Calculated properties

formula; symmetry; case; functional; remark; result; experiment
Sc2O3; Pbcn; -; HSE; -; calculated band gap E_g 5.39 eV; Sc2O3 (cubic, Ia-3): band gap 6.0 eV
molybdenum (Mo); -; (110) face, 8.9 Å film; GGA-PBE; -; average DOS within approximately ±0.2 eV of the Fermi level 0.976 states/eV per atom; -
ordered Ga0.2Al0.8P; Imm2; -; MACE-MPA-0+D3(BJ) (machine-learned potential); -; Debye temperature from elastic constants 484.8 K; -
W2TaHf2C5; C2/m; -; GGA-PBEsol; -; formation energy -0.53 eV/atom; -
GeP3; R-3m; neutral Ge-on-P antisite, 32-atom cell; GGA-PBEsol; -; "mean radial shift ⟨Δr⟩ of the defect's first neighbours (negative if inward) 0.061 Å; largest displacement magnitude among host-lattice atoms 0.078 Å"; -
HfSeS; P3m1; atomically thin sheet, 2 layers; DFT-LDA; -; IP 5.87 eV; -
ordered In0.5Ga0.5As0.5Sb0.5; Pmm2; tin substituting for gallium (Sn_Ga), 1 in 8; GGA-PBEsol; -; "cell length a 4.364 Å; lattice parameter b 4.322 Å; lattice constant c 6.138 Å; average distance from the dopant site to its 4 nearest neighbors 2.761 Å; relative variation of the volume per atom 2.099 %"; -
GdKO2 (11-20) surface; R-3m; 3.5 Å film; GGA-PBEsol; -; IP 3.37 eV; -
orthorhombic zinc germanium dinitride; -; -; GGA-PBEsol; -; "cell length a 5.459 Å; lattice parameter b 6.420 Å; lattice constant c 5.197 Å; density ρ 6.054 g/cm^3; average distance from each atom to its closest neighbor 1.906 Å; smallest interatomic separation 1.867 Å"; a = 5.467, b = 6.446, c = 5.191 Å (powder XRD, on the paper's own axes)
AuHf2; -; film, in (001) orientation,, about 12 Å thick, with Mn for the outermost Hf; GGA-PBE; -; "average DOS within approximately ±0.2 eV of the Fermi level 0.685 states/eV per atom; spin polarisation of the electronic states near the Fermi level -30.07 %; maximum spin magnetic moment on a single atom 4.556 μB"; -
orthorhombic BaCl2; Pnma; (010) surface, 9.4 Å film; HSE06@PBE; -; IP 7.66 eV; -
Si4C3Ge; P-43m; phosphorus substituting for silicon (P_Si), 1 in 32; r2SCAN+D3(BJ); doubtful; substitution energy E_sub 0.39 eV; -